Calculated properties

PBEsol run on GeSi2 (space group P3m1, trigonal), gallium atom occupying a germanium lattice site (site 3 of 4), 6.25% Ga finished: lattice parameter along the a axis = 3.894 Å, unit-cell edge length c = 19.18 Å, average bond length at the dopant site (4 nearest neighbors) = 2.419 Å, ΔV_atom/V_atom = 0.013 %
PBEsol run on MnCrSb2 (space group Pnnm, orthorhombic) finished: lattice parameter along the a axis = 5.543 Å, cell length b = 6.883 Å, unit-cell edge length c = 3.975 Å
r²SCAN run on In4CdMgS8 (space group F-43m, cubic) finished: lattice parameter along the a axis = 10.86 Å, crystallographic density Dx = 4.418 g/cc, mean NN distance = 2.541 Å, average distance from In to its 6 nearest neighbors = 2.629 Å
r²SCAN run on monoclinic ZrO2(001) surface, 10.4 Å film (remark: doubtful: it includes the strain energy of another functional's geometry) finished: surface formation energy = 1.5 J/m² [experiment: ZrO2 (monoclinic, P21/c): mean surface energy = 2.9 J/m² (surface enthalpy, hydrated surface, averaged over facets, calorimetry on nanoparticles)]
r²SCAN run on NbReSi (space group P-62m), (10-10) surface, 5.9 Å film finished: electronic density of states near the Fermi level (within about 0.2 eV) = 0.867 states/eV per atom
PW91 run on Ga2AlN3 (space group Cm), neutral Al interstitial, 36-atom cell, from the pure elements (remark: doubtful: it includes the strain energy of another functional's geometry) finished: E_f = 8.0 eV
LDA run on ordered Ga0.4Al0.6As (space group Cm, monoclinic), neutral vacant aluminum site (site 2 of 3), 30-atom cell, from the pure elements (remark: doubtful: it includes the strain energy of another functional's geometry) finished: E_f = 3.9 eV
PET-MAD-S 1.6 (machine-learned potential) run on SnSi2Ge3 (space group I-4m2, tetragonal), neutral vacant silicon site, under +1% of biaxial strain in the (001) plane, 54-atom cell, from the pure elements finished: E_f = 2.5 eV
PBE run on InLi3 (space group I4/mmm, tetragonal), neutral vacant lithium site (site 1 of 2), 32-atom cell, Li-rich finished: E_f = 1.0 eV
r2SCAN+SOC run on Au2Li (space group P-3m1, trigonal), neutral vacant gold site, under +1.2% of biaxial strain in the (0001) plane ({111} on the underlying cubic axes), 27-atom cell, Li-rich (remark: doubtful: it includes the strain energy of another functional's geometry) finished: E_f = 0.3 eV
LAK run on RbAsF6(11-20) surface (space group R-3, rhombohedral), 11.7 Å film finished: EA = 4.1 eV
PBEsol run on rock-salt CaTe(110) surface, 15.6 Å film finished: calculated smallest valence-to-conduction band gap at the same k-point = 1.275 eV
PBE run on IrWO4 (space group Cmmm, orthorhombic), neutral iridium-on-tungsten antisite, 24-atom cell finished: electronic density of states near the Fermi level (within about 0.4 eV) = 0.334 states/eV per atom
PBE run on CsBr (space group I4/mmm, tetragonal), under -1.5% of biaxial strain in the (001) plane finished: lattice parameter along the a axis = 5.145 Å, unit-cell edge length c = 7.433 Å
LDA run on VGe3 (space group Pm-3n, cubic), neutral vacant vanadium site, 32-atom cell, Ge-rich (remark: doubtful: it includes the strain energy of another functional's geometry) finished: E_f = 1.8 eV
PBE run on Hf3O8(010) surface (space group Cmmm, orthorhombic), 16.8 Å film finished: electronic density of states near the Fermi level (within about 0.2 eV) = 1.300 states/eV per atom
r²SCAN run on Sn3Zn2O8 (space group P63mc, hexagonal), neutral vacant tin site, 26-atom cell, from the pure elements finished: E_f = 10.4 eV
PBE run on GaInPAs(100) surface (space group Pmn21, orthorhombic), 4.1 Å film finished: surface formation energy = 0.4 J/m²
LAK run on orthorhombic CoTe2 (space group Pnnm, orthorhombic), nickel atom occupying a cobalt lattice site, 25% Ni finished: electronic density of states near the Fermi level (within about 0.4 eV) = 0.317 states/eV per atom, DOS spin polarization near EF = 79.03 %, net spin magnetic moment per cell = 5.002 μB, largest atomic spin magnetic moment = 1.495 μB
PBE0+D3(BJ) run on In2O3 (space group C2/m, monoclinic) finished: calculated E_gap = 3.0 eV [experiment: In2O3 (Ia-3): band gap = 2.6 eV (298 K, indirect)]
HSE06@PBE run on Bi2Te3 (space group R-3m, rhombohedral), ultrathin sheet, 1 layer finished: E_vac − E_VBM = 5.6 eV [experiment: Bi2Te3 (R-3m): ionisation energy = 5.3 eV (photoemission threshold)]
PBEsol run on AuSe (space group C2/m) finished: E_form = 0.0 eV/atom [experiment: formation enthalpy = -7.95 kJ/mol (powder, 298.15 K, Knudsen effusion vapour pressure)]
PW91 run on CdSe, (110)-oriented film, about 9 Å thick finished: E_vac − E_VBM = 5.7 eV
HSE06@PBE run on β-Ga2O3(110) surface, 12.0 Å film finished: E_vac − E_VBM = 8.2 eV